DFT results

PBE0 run on hexagonal lutetium manganite (P6₃cm, no. 185) finished: heat of formation = -2.86 eV/atom
B3LYP run on orthorhombic zinc selenite (Pbca, no. 61) finished: heat of formation = -1.15 eV/atom [measured: ZnSeO3 (phase not stated): formation enthalpy = -155.9 kcal/mol (298 K)]
revPBE+D3 run on CaMg2 (P63/mmc) finished: heat of formation = -0.11 eV/atom [measured: formation enthalpy = -39.42 kJ/mol (acid solution calorimetry)]
optB88-vdW run on spinel cadmium indate (Fd3̄m, no. 227) finished: heat of formation = -1.63 eV/atom
vdW-DF2 run on TaCl3 (C2/m) finished: heat of formation = -1.43 eV/atom [measured: TaCl3 (phase not stated): formation enthalpy = -130.5 kcal/mol, or -1.415 eV/atom (298 K)]
PBE+D3 run on Na2CdGe2Se6 (Cc) finished: heat of formation = -0.58 eV/atom
GGA-PBEsol run on BaHo2CuO5 (Pnma) finished: heat of formation = -2.82 eV/atom
r2SCANh run on triclinic La₄Cu₆MnS₁₀ (P1̄, no. 2) finished: heat of formation = -1.50 eV/atom
HSE run on tetragonal gold(I) iodide (P4₂/ncm, no. 138) finished: heat of formation = -0.15 eV/atom [measured: formation enthalpy = 0.2 kcal/mol (298 K)]
vdW-DF2 run on AlO(OH) (Pmn21) finished: heat of formation = -2.46 eV/atom [measured: AlO(OH) (boehmite, Cmcm): formation enthalpy = -1000 kJ/mol, or -2.591 eV/atom (298 K)]
RPBE run on cubic Laves phase GdAl₂ finished: heat of formation = -0.52 eV/atom
r2SCAN+rVV10, corrected for spin-orbit coupling run on orthorhombic AgVO₂(IO₃)₂ (Pccn, no. 56) finished: heat of formation = -0.96 eV/atom
optB86b-vdW run on rhombohedral manganese bismuth telluride (R3̄m, no. 166) finished: heat of formation = -0.17 eV/atom
GGA-PBE run on Co2B (I4/mcm) finished: heat of formation = -0.24 eV/atom
vdW-DF3-opt2 run on pyrite-type manganese ditelluride finished: heat of formation = -0.13 eV/atom [measured: formation enthalpy = -125.6 kJ/mol]
r2SCAN+D3 run on orthorhombic yttrium barium copper oxide (Pmmm, no. 47) finished: heat of formation = -2.09 eV/atom [measured: formation enthalpy = -2660 kJ/mol (solution calorimetry)]
vdW-DF2 run on tetragonal tetraberyllium boride (P4/nmm, no. 129) finished: heat of formation = -0.03 eV/atom [measured: formation enthalpy = -18.8 kcal/mol (298 K)]
revPBE run on type-I clathrate Ba₄Cu₃Ge₂₀ finished: heat of formation = -0.27 eV/atom
GGA-PBEsol run on orthorhombic EuZnGeS₄ (Fddd, no. 70) finished: heat of formation = -0.99 eV/atom
LAK run on orthorhombic chromium(II) chloride (Pnnm, no. 58) finished: heat of formation = -1.58 eV/atom [measured: formation enthalpy = -94.56 kcal/mol (298 K)]
r2SCAN, corrected for spin-orbit coupling run on hafnium indium carbide MAX phase finished: heat of formation = -0.82 eV/atom
B3LYP run on L21 Cu₂NiSn finished: heat of formation = 0.11 eV/atom [measured: Cu2NiSn (alloy, Fm-3m): formation enthalpy = -56.39 kJ/mol, or -0.1461 eV/atom (298 K, tin solution drop calorimetry)]
DFT-LDA run on L12 TmIn₃ finished: heat of formation = -0.46 eV/atom
r2SCAN+D3 run on orthorhombic CsCeCdSe₃ (Cmcm, no. 63) finished: heat of formation = -1.61 eV/atom
HSE run on tetragonal bismuth oxyiodide (remark: it relaxed far from the starting structure) finished: heat of formation = -0.93 eV/atom
LAK run on monoclinic gold monoselenide (C2/m, no. 12) finished: heat of formation = -0.21 eV/atom [measured: formation enthalpy = -9.008 kJ/mol]
r2SCAN0 run on CuAl2-type diiron boride finished: heat of formation = -0.14 eV/atom [measured: formation enthalpy = -17 kcal/mol, or -0.246 eV/atom (298 K)]
BLYP run on rock-salt CoO (Fm-3m) finished: heat of formation = -0.70 eV/atom [measured: formation enthalpy = -237.9 kJ/mol]
BLYP run on monoclinic Re₄Si₇ (Cm, no. 8) finished: heat of formation = -0.14 eV/atom
r2SCAN+D4 run on hexagonal Pd2Ge (P-62m) finished: heat of formation = -0.54 eV/atom
RPBE run on rhombohedral SnP₂S₆ (R3, no. 146) finished: heat of formation = -0.24 eV/atom
optB86b-vdW run on zinc aluminate spinel finished: heat of formation = -2.82 eV/atom [measured: formation enthalpy = -493.6 kcal/mol (gahnite, 298 K)]